Computed values

r2SCAN+rVV10 gives the copper sulfide Cu9S5 [R-3m, #166] a theoretical bandgap of 0.00 eV.

r2SCAN+rVV10 predicts that TcAl3 [Immm] has a theoretical bandgap of 0.00 eV.

HSE06 predicts that the strontium tin oxide SrSn4O9 [P321, #150] has a theoretical bandgap of 3.57 eV.

HSE06 predicts that BaGeSi3O9 [P-6c2] has a theoretical bandgap of 5.99 eV.

r2SCAN gives the Ca-Rh-In compound Ca4RhIn [F-43m, #216] a theoretical bandgap of 0.00 eV.

HSE06 predicts that sodium dimolybdate (Na2Mo2O7) [Cmce, #64] has a theoretical bandgap of 4.73 eV.

Experimentally, Bi2Te2S (R-3m) has a band gap of 0.22 eV (polycrystal, from the Seebeck coefficient against temperature). HSE06 predicts that tetradymite (Bi2Te2S) [R-3m, #166] has a theoretical bandgap of 0.66 eV.

r2SCAN predicts that the Nb-Ru-Zn compound Nb2Ru3Zn [Cmmm, #65] has a theoretical bandgap of 0.00 eV.

HSE06 gives Mg4CdSe5 [Cmc21] a theoretical bandgap of 3.15 eV.

Experimentally, BaCuScS3 (Cmcm) has a band gap of 2.06 eV (powder, diffuse reflection spectroscopy). HSE06 gives BaCuScS3 [Cmcm] a theoretical bandgap of 1.75 eV.

r2SCAN predicts that the Mn-Fe-Co compound MnFe6Co2 [C2/m, #12] has a theoretical bandgap of 0.00 eV.

HSE06 gives the calcium zinc sulfide Ca3ZnS4 [P-43m, #215] a theoretical bandgap of 3.53 eV.

r2SCAN gives MgTeO4 [P2/c] a theoretical bandgap of 2.53 eV.

r2SCAN+U predicts that BaMnTeO6 [P312, #149] has a theoretical bandgap of 2.96 eV.

HSE06 gives Zr3O3N2 [Cmcm] a theoretical bandgap of 4.09 eV.

HSE06 gives the indium aluminum arsenide In3AlAs4 [P-43m, #215] a theoretical bandgap of 0.96 eV.

B3LYP predicts that nickel carbonate (NiCO3) [R-3c, #167] has a theoretical bandgap of 5.14 eV.

HSE06 predicts that Bi3In5S12 [P-1] has a theoretical bandgap of 2.13 eV.

HSE06 gives CsAs3O8 [P-3, #147] a theoretical bandgap of 4.73 eV.

Experimentally, PbGeO3 (phase not stated) has an optical gap of 3.94 eV (powder, nanostructure, flower-like microstructures of nanorods 100-300 nm wide, optical absorption edge). HSE06 gives lead metagermanate (PbGeO3) [R-3, #148] a theoretical bandgap of 3.85 eV.

r2SCAN+rVV10 gives DyAlCO [R-3m] (remark: 4f levels left out) a theoretical bandgap of 0.74 eV.

HSE06 gives bismuth tungstate (Bi2WO6) [Aea2, #41] a theoretical bandgap of 3.55 eV.

HSE06+D3 gives CdAlSbTe [R3m, #160] a theoretical bandgap of 2.01 eV.

r2SCAN predicts that Li2Cu7Ga3 [I4/mmm] has a theoretical bandgap of 0.00 eV.